rhombohedral GaBPSb in No. 160 was studied in PBE, where its transverse acoustic velocity v$_{T}$ in polycrystalline form equals 3.542 km s⁻¹ and its Debye temperature from elastic wave velocities equals 431.2 K.

Within MACE-MPA-0 (machine-learned potential), wurtzite AlAs is found to have a transverse acoustic velocity v$_{T}$ in polycrystalline form of 3.095 km s⁻¹ and a Debye temperature from elastic wave velocities of 360.3 K. In the lab, AlAs (sphalerite, F-43m) shows a Debye temperature of 417 K.

Within WC, rock-salt CsBr is found to have a transverse acoustic velocity v$_{T}$ in polycrystalline form of 1.313 km s⁻¹ and a Debye temperature from elastic wave velocities of 121.6 K. When CsBr (CsCl type, Pm-3m) is measured, the transverse speed of sound is 1.408 km/s (single crystal, 298 K, Hill average of single-crystal constants, ultrasonic pulse) and the Debye temperature is 130 K (calorimetric).

Within PBEsol, orthorhombic TiSiO$_{4}$ in No. 65 is found to have a transverse acoustic velocity v$_{T}$ in polycrystalline form of 5.935 km s⁻¹ and a Debye temperature from elastic wave velocities of 939.8 K.

Within PBEsol, cubic Al$_{3}$Cu in No. 221 is found to have a transverse acoustic velocity v$_{T}$ in polycrystalline form of 3.376 km s⁻¹ and a Debye temperature from elastic wave velocities of 460.0 K.

BaCl2 in P-62m was studied in PBE+D3(BJ), where its transverse acoustic velocity v$_{T}$ in polycrystalline form equals 1.960 km s⁻¹ and its Debye temperature from elastic wave velocities equals 212.8 K.

Within GFN1-xTB (tight binding), WZ GaAs is found to have a transverse acoustic velocity v$_{T}$ in polycrystalline form of 2.459 km s⁻¹ and a Debye temperature from elastic wave velocities of 282.3 K. In the lab, GaAs (F-43m) shows a transverse speed of sound of 3.35 km/s (single crystal, 300 K, piezoelectrically active shear mode) and a Debye temperature of 356 K (210 K, calorimetric).

Within PET-OMat-S (machine-learned potential), monoclinic NbTa$_{2}$C$_{3}$ in No. 15 is found to have a transverse acoustic velocity v$_{T}$ in polycrystalline form of 3.793 km s⁻¹ and a Debye temperature from elastic wave velocities of 559.5 K.

Within PBE, tetragonal Ga$_{3}$P$_{2}$As in No. 119 is found to have a transverse acoustic velocity v$_{T}$ in polycrystalline form of 3.286 km s⁻¹ and a Debye temperature from elastic wave velocities of 387.9 K.

Within LDA, trigonal Al$_{3}$PAs$_{2}$ in No. 156 is found to have a transverse acoustic velocity v$_{T}$ in polycrystalline form of 3.651 km s⁻¹ and a Debye temperature from elastic wave velocities of 434.4 K.

rhombohedral Sn$_{2}$Ge$_{3}$Se$_{3}$Te$_{2}$ in No. 160 was studied in PBE, where its transverse acoustic velocity v$_{T}$ in polycrystalline form equals 1.620 km s⁻¹ and its Debye temperature from elastic wave velocities equals 178.1 K.

Within PBEsol, hexagonal CrC in No. 187 (at the lattice parameters of WC) is found to have a transverse acoustic velocity v$_{T}$ in polycrystalline form of 4.954 km s⁻¹ and a Debye temperature from elastic wave velocities of 737.5 K.

trigonal NbZrHfN$_{3}$ in No. 164 (P$\bar{3}$m1 ordering, 33% unlike pairs) was studied in PET-OMat-S (machine-learned potential), where its transverse acoustic velocity v$_{T}$ in polycrystalline form equals 3.581 km s⁻¹ and its Debye temperature from elastic wave velocities equals 525.5 K.

Within r2SCAN, Ag2ZnSnS4 in I-42m is found to have a transverse acoustic velocity v$_{T}$ in polycrystalline form of 1.938 km s⁻¹ and a Debye temperature from elastic wave velocities of 228.9 K.

rutile NiF2 in P42/mnm was studied in PBE, where its transverse acoustic velocity v$_{T}$ in polycrystalline form equals 2.953 km s⁻¹ and its Debye temperature from elastic wave velocities equals 437.0 K. As measured, it has a transverse speed of sound of 3.088 km/s (rutile, 300 K, isotropic Hill average from single-crystal elastic constants, ultrasonic pulse) and a Debye temperature of 459 K (single crystal, from elastic constants).

Within LAK, orthorhombic NbYO$_{4}$ in No. 65 is found to have a transverse acoustic velocity v$_{T}$ in polycrystalline form of 4.002 km s⁻¹ and a Debye temperature from elastic wave velocities of 558.7 K.

Within r2SCAN, zinc-blende SnGe is found to have a transverse acoustic velocity v$_{T}$ in polycrystalline form of 2.555 km s⁻¹ and a Debye temperature from elastic wave velocities of 275.0 K.

Within PBEsol, monoclinic Cd$_{4}$CaSrP$_{4}$ in No. 12 is found to have a transverse acoustic velocity v$_{T}$ in polycrystalline form of 2.678 km s⁻¹ and a Debye temperature from elastic wave velocities of 313.9 K.

Within GFN1-xTB (tight binding), monoclinic PbSi$_{2}$N$_{4}$ in No. 11 is found to have a transverse acoustic velocity v$_{T}$ in polycrystalline form of 2.828 km s⁻¹ and a Debye temperature from elastic wave velocities of 393.5 K.

Within SevenNet-0 (machine-learned potential), rhombohedral TiMg$_{2}$SiO$_{6}$ in No. 148 (R$\bar{3}$ ordering, 100% unlike pairs) is found to have a transverse acoustic velocity v$_{T}$ in polycrystalline form of 4.499 km s⁻¹ and a Debye temperature from elastic wave velocities of 698.9 K.

Within r2SCAN, orthorhombic Al$_{2}$NP in No. 26 is found to have a transverse acoustic velocity v$_{T}$ in polycrystalline form of 5.148 km s⁻¹ and a Debye temperature from elastic wave velocities of 695.8 K.

orthorhombic ZrGeO$_{4}$ in No. 31 was studied in PBE, where its transverse acoustic velocity v$_{T}$ in polycrystalline form equals 4.265 km s⁻¹ and its Debye temperature from elastic wave velocities equals 628.4 K.

Cd2Sn2AsP3 in Cm was studied in PET-OMAD-S (machine-learned potential), where its transverse acoustic velocity v$_{T}$ in polycrystalline form equals 2.313 km s⁻¹ and its Debye temperature from elastic wave velocities equals 260.2 K.

monoclinic Hg$_{3}$S$_{2}$Se in No. 5 was studied in PBE+D3(BJ), where its transverse acoustic velocity v$_{T}$ in polycrystalline form equals 1.299 km s⁻¹ and its Debye temperature from elastic wave velocities equals 147.9 K.